Simulation summary

half-Heusler titanium cobalt antimonide (F-43m) by PBE0 -> total magnetic moment per atom 0.00 μ_B/atom
Ni (Fm-3m) by HSE06 -> total magnetic moment per atom 0.92 μ_B/atom [experiment: saturation moment per atom 0.6 μB (bulk value)]
α-aluminum oxide (R-3c), structure from r2SCAN relaxation by r2SCAN with independent particles and HSE06's gap, at long wavelengths -> optical index n 1.71, refractive index anisotropy (Δn) 0.0101 [experiment: refractive index 1.77 (ruby, ruby), size of the birefringence 0.008 (corundum, single crystal, visible)]
magnesium chromite (MgCr2O4) (Cmcm) by PBE+U (remark: in its own antiferromagnetic order) -> total magnetic moment per atom 0.00 μ_B/atom
Al4BaSe7 (Pc), r2SCAN+rVV10 optimized structure by an optimally tuned hybrid with spin-orbit coupling -> calculated bandgap energy 4.06 eV
RbPSe6 (Pca21) by r2SCAN -> calculated bandgap energy 2.15 eV
YAG (yttrium aluminum garnet) by PBEsol -> calculated bandgap energy 4.50 eV [experiment: optical gap 6.9 eV (295 K, host exciton peak)]
CuV2S4 (Fd-3m) by PBE0 -> total magnetic moment per atom 0.44 μ_B/atom
alpha-vanadium(V) oxide by r2SCAN -> ΔE_f -2.47 eV atom⁻¹ [experiment: formation enthalpy -370.6 kcal/mol, or -2.296 eV/atom (298.15 K)]
ferroelectric tin hypothiodiphosphate by RPBE (remark: it relaxed far from the starting structure) -> lattice parameter a 6.851 Å, length of lattice vector b 9.094 Å, lattice parameter c 14.298 Å, angle between the a and c axes 125.17 degrees [experiment: a = 6.523 Å (293 K, X-ray powder diffraction, on the paper's own axes)]
barium manganese fluoride (BaMnF4) (Cmc2_1) by r2SCAN+D3 -> calculated bandgap energy 3.44 eV
cobalt(II) titanate (CoTiO3) (R-3) by PBE -> lattice parameter a 5.064 Å, lattice parameter c 13.998 Å [experiment: a = 5.064, c = 13.908 Å (ilmenite, 150 K, neutron powder diffraction)]